| Crystal | Symmetry | Case | Theory | Remark | Result | experimental value |
|---|---|---|---|---|---|---|
| Co₂GeSi | P2₁/c | - | DFT-PBE | - | average volume per atom 12.5 Å3/atom | - |
| C₂MoTa | P4/mmm | - | PET-OMat-S (machine-learned potential) | - | average volume per atom 10.8 Å3/atom | - |
| GeSi₃ | P4̄m2 | - | GFN1-xTB (tight binding) | - | average volume per atom 22.6 Å3/atom | - |
| H₂HgO₄Sn | Pmc2₁ | - | HSE06@PBE | - | calculated VBM–CBM gap 1.72 eV | - |
| HfO₂ | Pca2₁ | - | GLLB-SC | - | calculated VBM–CBM gap 7.51 eV | HfO2 (phase not stated): band gap 5.8 eV (approximate) |
| Ba2CaWO6 | I4/m | +2.4% biaxial strain in the (110) plane | DFT-PBEsol | without LO-TO splitting | highest Γ-point phonon frequency 792 1/cm | unstrained Ba2CaWO6 (I4/m): highest zone-centre phonon 834 cm⁻¹ (powder, Raman) |
| Pb₃Se₂Te | Immm | -2.4% uniaxial strain along [010] | PET-OMat-S (machine-learned potential) | - | average volume per atom 31.2 Å3/atom | - |
| C₆Si₅Sn | P3m1 | -3% uniaxial strain along [0001] | SevenNet-l3i5 (machine-learned potential) | - | average volume per atom 11.2 Å3/atom | - |